DFT results

1. Ni3Pt2Fe2 (Cmmm, no. 65), uniaxial strain ε = -0.5% along [100]: PBEsol+DMFT maximum dynamically screened moment of a d shell in the paramagnetic state 2.204 μB, max. d-shell μ_inst 2.579 μB
2. CH3Cl3Sn (Pnma, no. 62), at a pressure of 1 GPa: vdW-DF-cx effective mass of electrons 0.79 mₑ
3. PbBi2S4 (R-3m), -3% biaxial strain in the (0001) plane, other dimensions held: vdW-DF-C09 strain energy per atom 20.09 meV per atom, ⟨σ∥⟩ (tension positive) -4.471 GPa
4. Al2CoIr (P4/mmm, no. 123), under biaxial strain of +3% in the (001) plane, other dimensions fixed: PET-OMat-S (machine-learned potential) strain energy per atom 30.06 meV per atom, ⟨σ∥⟩ (tension positive) 11.76 GPa
5. DyIBr (P2_1/m, no. 11): TM calculated band gap 0.0 eV
6. CoSc2SiGe (C2/m, no. 12): DFT-LDA calculated band gap 0.0 eV
7. Sc2ZrPd (P4/mmm): vdW-DF-cx ΔHf -0.5 eV per atom
8. ZrSi5Ge6 (P3m1, no. 156): GGA-PBEsol ΔHf 0.1 eV per atom
9. AlGa2N2Sb (P6_3mc, no. 186), at a pressure of 0.5 GPa: r²SCAN+D3(BJ) volume per atom 16 Å3/atom
10. ZnO (F-43m, no. 216): rigid-ion Morse (force field) volume per atom 12 Å3/atom [experiment: ZnO (P63mc): volume 11.90 Å³/atom (293 K, diffraction)]
11. Cr5NiTe8 (P2/m), -1.5% biaxial strain in the (001) plane: MACE-MPA-0 (machine-learned potential) volume per atom 24 Å3/atom
12. SnZrHf2S8 (P-1, no. 2), C2/m atomic arrangement: PBE0 calculated band gap 2.2 eV
13. Ni4LaSb2 (R-3m, no. 166): MS1 (remark: doubtful: it includes the strain energy of another functional's geometry) ΔHf -0.4 eV per atom
14. InNi2Ce (Fm-3m, no. 225): HSE06 hybrid DFT electronic density of states near the Fermi level (within about 0.2 eV) 0.794 states/eV per atom, avg. Fermi velocity vF 4.814 10⁵ m/s
15. Pd5MnCd4 (P4/mmm, no. 123): GGA-PBEsol (remark: not the ground state) softest optical mode frequency at q = 0 (negative if unstable) 48.84 cm⁻¹
16. Bi2Tl2Se5 (P-3m1, no. 164): HSE06 hybrid DFT electronic density of states near the Fermi level (within about 0.2 eV) 0.198 states/eV per atom
17. ReTa2S4Se2 (P3m1, no. 156): r²SCAN+D3(BJ) calculated band gap 0.0 eV
18. SnMnS4 (P2/m, no. 10), magnetic moments reversed on every other (100) plane: HSE06 hybrid DFT calculated band gap 0.6 eV
19. Ru2Zr2La (I4/mmm, no. 139): r²SCAN+rVV10 calculated band gap 0.0 eV
20. CuYS2 (C2/m, no. 12): OFR2 (remark: doubtful: it includes the strain energy of another functional's geometry) ΔHf -1.5 eV per atom
21. MoO2 (C2/m, no. 12): r2SCAN meta-GGA ρ_calc 5.788 g/cm3, mean nearest-neighbour distance 1.997 Å, a 14.46 Å, cell parameter along the b axis 3.194 Å, cell parameter along the c axis 4.770 Å, lattice angle β of the conventional cell 91.89 degrees [experiment: MoO2 (monoclinic, P21/c): density 6.34 g/cm³]
22. ordered Ga0.25Al0.75P0.75As0.25 (P3m1, no. 156): GFN1-xTB (tight binding) C44 28.34 GPa, νH 0.281, empirical Vickers hardness estimate 5.328 GPa, vL (polycrystal) 6.165 km s⁻¹, aggregate shear-wave velocity VS 3.402 km s⁻¹, elastic Debye temperature θD 404.7 K
23. Ni2AgCu2Al5 (C2/m), -2.4% biaxial strain in the (010) plane: SevenNet-0 (machine-learned potential) volume per atom 14 Å3/atom
24. C2H3AuClN (P2_1/m, no. 11): r²SCAN+D3(BJ) a 3.947 Å, cell parameter along the b axis 6.156 Å, cell parameter along the c axis 9.054 Å, ρ_calc 4.133 g/cm3, mean nearest-neighbour distance 1.358 Å, lattice angle β of the conventional cell 92.73 degrees
25. C22H12S2 (P2_1, no. 4), +3% shear, axes [010] and [100]: SCC-DFTB+LJ (tight binding) (remark: doubtful: the cells may differ in a second way, such as a distortion that only some of them made, so their differences needn't come from the stated change) directional harmonic mean hole mass ⟨1/mh*⟩⁻¹ 3.374 mₑ
26. Ni3Al (I4/mmm): EAM (force field) elastic Debye temperature θD 484.6 K [experiment: Ni3Al (Pm-3m): Debye temperature 360 K (X-ray diffraction)]
27. PtS2 (R-3m, no. 166): DFT-LDA volume per atom 21 Å3/atom [experiment: PtS2 (P-3m1): volume 18.26 Å³/atom (diffraction)]
28. WInCl6 (F-43m): r2SCAN meta-GGA electronic density of states near the Fermi level (within about 0.2 eV) 1.081 states/eV per atom
29. Al3B2P5 (I-4m2): HSE06 hybrid DFT calculated direct band gap 1.358 eV, directional harmonic mean hole mass ⟨1/mh*⟩⁻¹ 0.381 mₑ
30. AlNiPt2Co2 (C2/m, no. 12), uniaxial strain ε = +1.5% along [001]: GGA-PBEsol volume per atom 13 Å3/atom
31. TlSbTe2 (R-3m, no. 166), at a pressure of 4.5 GPa: GGA-PBEsol volume per atom 29 Å3/atom [experiment: TlSbTe2 (R-3m) at ambient pressure: volume 32.93 Å³/atom (diffraction)]
32. C5FeO5 (C2/c, no. 15): r²SCAN+rVV10 volume per atom 15 Å3/atom [experiment: volume 16.01 Å³/atom (diffraction)]